Computed values

revPBE gives antifluorite Mg2Sn (space group Fm-3m) (P = 1 GPa) a cell volume per atom of 26.5 Å^3/atom. Measurements on Mg2Sn (Fm-3m) at ambient pressure find a volume of 25.80 Å³/atom (diffraction). LDA predicts that tetragonal LaC2 (space group I4/mmm) (+1.2% biaxial strain in the (001) plane) has a cell volume per atom of 16.5 Å^3/atom. Experimentally, unstrained LaC2 (I4/mmm) has a volume of 16.95 Å³/atom (diffraction). LAK gives YPt2Sn (space group Fm-3m) a cell volume per atom of 20.3 Å^3/atom. PET-OMAD-S (machine-learned potential) gives GeSi7 (space group P3m1) a cell volume per atom of 20.3 Å^3/atom. GGA-PBEsol predicts that zinc-blende ZnS (space group F-43m) (-1.5% strain applied along the [111] axis) has a cell volume per atom of 19.0 Å^3/atom. Experiment gives unstrained ZnS (F-43m) a volume of 19.84 Å³/atom (diffraction). GGA-PBEsol gives AlBN2 (space group P-4m2) (under biaxial strain of -1% in the (110) plane) a cell volume per atom of 8.0 Å^3/atom. LDA predicts that NbFeSb half-Heusler has a cell volume per atom of 16.7 Å^3/atom. optB88-vdW predicts that rutile MgF2 (space group P42/mnm) has a cell volume per atom of 11.4 Å^3/atom. In experiments on it, the volume is 10.88 Å³/atom (diffraction).